Calculated properties

Compound	Space group	Case	Method	Remark	Result	experiment
SnSi5C6	P3m1	neutral C interstitial, 36-atom cell	PBE+D3	-	calculated energy gap between occupied and unoccupied states 0.184 eV	-
ScTaO4	Cmmm	neutral O vacancy (next to 1 Sc and 2 Ta), 24-atom cell	HSE03	-	calculated widest gap in the density of states around E$_F$ 2.889 eV; calculated energy gap between occupied and unoccupied states 0.686 eV	-
CdTiCl6	C2	-	PBE+D3(BJ)	-	shear modulus (VRH average) 6.03 GPa; polycrystalline Young's modulus (Hill) 15.73 GPa; Voigt-Reuss-Hill Poisson ratio ν$_{VRH}$ 0.305	-
vacancy-ordered double perovskite cesium hafnium chloride(111)	-	6.0 Å thick film	PBEsol	-	CBM depth below vacuum 2.59 eV	-
HfTi$_2$N$_3$ (hafnium titanium nitride)	P-3m1, trigonal	(10-10) surface plane, 10.6 Å thick film	r2SCAN+SOC	-	workfunction 4.10 eV	-
Nb$_2$AsP(100)	Imm2, orthorhombic	10.2 Å thick film	revPBE	-	DOS within ~0.2 eV of E$_F$ 0.609 states/eV per atom	-
defect chalcopyrite mercury gallium selenide	I-4, tetragonal	-	r2SCAN+D3(BJ)-ATM	-	calculated widest gap in the density of states around E$_F$ 1.437 eV; calculated energy gap between occupied and unoccupied states 1.437 eV	band gap = 1.95 eV
GaAlN$_2$ (gallium aluminum nitride)	P3m1, trigonal	neutral H interstitial defect, periodic cell with 36 atoms	PBEsol	-	calculated widest gap in the density of states around E$_F$ 2.329 eV; calculated energy gap between occupied and unoccupied states 0.000 eV	-
TiTaSi4	F222	-	AM05	doubtful: it includes the strain energy of another functional's geometry	formation energy per atom -0.68 eV/atom	-
HfTaNbC3	Imm2	(010) surface, 9.0 Å film	PBE	-	workfunction 3.55 eV	-
Ti2SiGe	P2/m	Ga substituting for Ge, under +1.5% of biaxial strain in the (001) plane (on the ordered crystal's own axes), 1 in 6	PBE	doubtful: it includes the strain energy of another functional's geometry	substitution energy -0.10 eV	-
TiNbGe$_2$Si$_2$	C2, monoclinic	-	MACE-MPA-0 (machine-learned potential)	-	formation energy per atom -0.46 eV/atom	-